{"compound": "Ge2OsI6", "space_group": "C2/m", "method": "r²SCAN+rVV10", "net magnetization [μB/atom]": 0.00}
{"compound": "UCN", "space_group": "C2/m", "method": "r2SCAN", "remark": "the crystal is unstable", "energy released on reaction with ice [eV per molecule]": 3.58}
{"compound": "LaRh2Si2", "space_group": "I4/mmm", "method": "r2SCAN", "incompressibility [GPa]": 131}
{"compound": "CsLaCdTe3", "space_group": "Cmcm", "method": "r²SCAN+rVV10", "enthalpy of formation [eV/atom]": -1.37}
{"compound": "thallium monotelluride", "space_group": "P-62m", "method": "r²SCAN+rVV10", "enthalpy of formation [eV/atom]": -0.19, "experimental value": "TlTe (I4/mcm): formation enthalpy = -45 kJ/mol, or -0.233 eV per atom (at 298 K, by electromotive force measurements)"}
{"compound": "ZrAg2Zn", "space_group": "Fm-3m", "method": "PBE", "crystallographic density Dx [g/cm3]": 8.55, "E_coh [eV/atom]": 3.19, "DOS at the Fermi level [per eV per atom]": 0.38}
{"compound": "calcium metagermanate perovskite", "space_group": "Pnma", "method": "the RPA on formation and cohesion (on PBEsol's orbitals)", "ΔEf^RPA [eV/atom]": -2.45, "cohesive energy E_coh from ACFDT-RPA [eV/atom]": 4.93, "experimental value": "CaGeO3 (triclinic, P-1): formation enthalpy = -1285.3 kJ/mol (298 K)"}
{"compound": "KNiH3", "space_group": "Pm-3m", "method": "r²SCAN linear response, mean field", "linear-response MFA antiferromagnetic transition temperature T_N [K]": 1002}